Computed values

When SrO (Fm-3m) is measured, the highest zone-centre phonon is 224.2 cm⁻¹ (TO mode). GGA-PBEsol gives rock-salt SrO (remark: without LO-TO splitting) an ω<sub>max</sub>(Γ) of 205 cm⁻¹.
GGA-PBEsol gives TiSi4C5 (P3m1) (remark: without LO-TO splitting) an ω<sub>max</sub>(Γ) of 879 cm⁻¹.
MACE-MPA-0+D3(BJ) (machine-learned potential) gives BaSrTe2O8 (R-3) (remark: without LO-TO splitting) an ω<sub>max</sub>(Γ) of 767 cm⁻¹.
r2SCAN meta-GGA predicts that KTlPb2Cl6 (R3) (remark: without LO-TO splitting) has an ω<sub>max</sub>(Γ) of 236 cm⁻¹.
r2SCAN meta-GGA gives AuAg (R-3m) (remark: without LO-TO splitting) an ω<sub>max</sub>(Γ) of 163 cm⁻¹.
HSE06 hybrid DFT gives tetragonal Cu<sub>2</sub>NiNb (P4mm, No. 99) (on the lattice of MoNiCu2) (remark: without LO-TO splitting) an ω<sub>max</sub>(Γ) of 276 cm⁻¹.
HSE06 hybrid DFT predicts that BaAl2SiSe6 (P1) (remark: without LO-TO splitting) has an ω<sub>max</sub>(Γ) of 449 cm⁻¹.
GGA-PBEsol gives Sc4Ga3N7 (R-3m) (remark: without LO-TO splitting) an ω<sub>max</sub>(Γ) of 676 cm⁻¹.